vacancy-ordered double perovskite Rb2TeCl6: calculated and measured properties

Lattice constant a. Calculations give 10.2 Å with PBEsol, 10.5 Å with PBE and 10.28 Å with r²SCAN. In the lab it is 10.25 Å (K2PtCl6 type (J1_1)), 10.257 Å (K2PtCl6 type, 298 K, X-ray powder diffraction) and 10.233 Å (K2PtCl6 type, single crystal, Weissenberg and precession X-ray).

Formation energy. Calculations give -1.471 eV/atom with r2SCANh, -1.335 eV/atom with PBE, -1.41 eV/atom with the RPA on formation and cohesion (on PBEsol's orbitals), -1.485 eV/atom with r²SCAN, -1.359 eV/atom with HSEsol, -1.325 eV/atom with SevenNet-l3i5 (machine-learned potential), -1.558 eV/atom with r2SCAN+rVV10, -1.46 eV/atom with vdW-DF-cx and -1.457 eV/atom with rev-vdW-DF2. Experiment gives -1237 kJ/mol, or -1.425 eV/atom (formation enthalpy, single crystal, 298 K) and -1231 kJ/mol, or -1.418 eV/atom (formation enthalpy, powder, 298 K, solution calorimetry in hydrochloric acid).

Band gap. Calculations give 2.42 eV with rev-vdW-DF2, 2.64 eV with PBE, 2.86 eV with TPSS, 2.46 eV with PBEsol, 4.11 eV with PBE0@PBE, 3.25 eV with HSEsol, 3.28 eV with HSE06@PBE, 2.77 eV with r²SCAN, 4.51 eV with evGW0, 2.60 eV with revPBE+D3(BJ), 4.36 eV with GW (G₀W₀@PBE), 2.39 eV with LDA, 3.17 eV with HSE06 and 4.06 eV with GW (G₀W₀@PBEsol). In the lab it is 2.38 eV (optical gap, 300 K, diffuse reflectance).